When ordered Ga0.5In0.5P0.5As0.5 (space group Pmm2) (at a pressure of 0.5 GPa) is calculated with GW (G0W0@HSE06), the computed Eg (direct) is 1.398 eV.
We ran SG4 on Hg2SiTe4 (space group I-42m) and found that its computed Eg (direct) is 0.732 eV.
When ordered In0.6Al0.4P0.2Sb0.8 (space group C2) (biaxial ε∥ = -1.5%, (001) plane) is calculated with WC, the computed Eg (direct) is 0.574 eV.
We ran mBJ on ordered Sr0.5Ca0.5Y2O4 (space group F-43m) (biaxial ε∥ = -2.4%, (001) plane) and found that its computed Eg (direct) is 5.683 eV.
When C10H10Br2N2 (space group P-1) (at a pressure of 2 GPa) is calculated with HSE06+D3(BJ), the computed Eg (direct) is 2.143 eV and the harmonic mean of the directional hole effective masses is 2.651 m0.
In experiments on Cu3PSe4 (Pmn21), the optical gap is 1.4 eV (at room temperature, by diffuse reflectance, on a powder). We ran TASK on Cu3PSe4 (copper selenophosphate) (space group Pmn21) (biaxial ε∥ = -3%, (001) plane) and found that its computed Eg (direct) is 0.886 eV.
We ran HSE on Ba3Ti2O7 (space group Imm2) (biaxial ε∥ = -2%, (010) plane) and found that its computed Eg (direct) is 3.457 eV.
When CsAgAu2Se2 (space group C2/m) (biaxial ε∥ = -1.6%, (001) plane) is calculated with HSE, the computed Eg (direct) is 2.865 eV, the harmonic mean of the directional hole effective masses is 0.532 m0, the strain energy is 0.807 meV atom⁻¹ and the average in-plane normal stress (+ tensile, − compressive) is -0.264 GPa.
When KAlSiO4 (space group I-4) (biaxial ε∥ = -0.5%, (001) plane) is calculated with r²SCAN0, the computed Eg (direct) is 7.475 eV and the median optical transition energy is 16.19 eV.
We ran r²SCAN on ordered Si0.5Ge0.5S2 (space group I-4) (biaxial ε∥ = -2%, (100) plane) and found that its computed Eg (direct) is 3.016 eV.
When CsRbWO4 (space group I-4) is calculated with HSE, the computed Eg (direct) is 5.704 eV, the Hill shear modulus is 2.79 GPa, the Hill Young's modulus EH is 7.88 GPa, the C11 is 22.69 GPa, the C12 is 14.47 GPa and the C13 is 12.97 GPa.
We ran sX-LDA on NaLiSc2S4 (space group P3m1) (-4.5% biaxial strain in the (0001) plane) and found that its computed Eg (direct) is 2.789 eV.
When C18H12Br4 (space group P-1) (at a pressure of 8 GPa) is calculated with DSH (remark: doubtful: the k-mesh, or the interpolation on it, may be too coarse), the computed Eg (direct) is 1.970 eV.
When vacancy-ordered double perovskite cesium tellurium iodide is calculated with optB88-vdW, the computed Eg (direct) is 1.627 eV.
When CdHgSi2P4 (space group I-4) (on the lattice of MgHgSi2P4) is calculated with HISS, the computed Eg (direct) is 2.156 eV and the harmonic mean of the directional hole effective masses is 0.302 m0.
When ordered Hf0.75Zr0.25O2 (space group Amm2) (biaxial ε∥ = +3%, (001) plane) is calculated with HISS, the computed Eg (direct) is 6.489 eV.
When RbPbGeO3F (space group P-6m2) is calculated with AM05, the computed Eg (direct) is 3.146 eV.
When CuScSeTe (space group R3m) is calculated with HSE, the computed Eg (direct) is 1.785 eV.
When SnMgSe2 (space group Pmc21) is calculated with DD-r²SCANH, the computed Eg (direct) is 3.033 eV.
When Pb3ZnSTe3 (space group R3m) (on the lattice of Cd3ZnSTe3) is calculated with GGA-PBEsol (remark: doubtful: a control may not isolate what it is meant to, or may not be quite as described), the computed Eg (direct) is 0.645 eV.
As measured, ZnSe (F-43m) has a band gap of 2.7 eV (bulk). When ZnSe (zinc selenide) (space group P63/mmc) is calculated with HSE (remark: doubtful), the computed Eg (direct) is 1.952 eV.
When Al3N2As (space group Cmc21) (biaxial ε∥ = +0.75%, (001) plane) is calculated with DD-r²SCANH, the computed Eg (direct) is 3.311 eV.
When Ge3Cl2Br4 (space group P-3m1) is calculated with rev-vdW-DF2, the computed Eg (direct) is 2.259 eV.
We ran r²SCANh on La2PbHfO6 (space group R3) and found that its computed Eg (direct) is 4.170 eV and its median optical transition energy is 8.380 eV.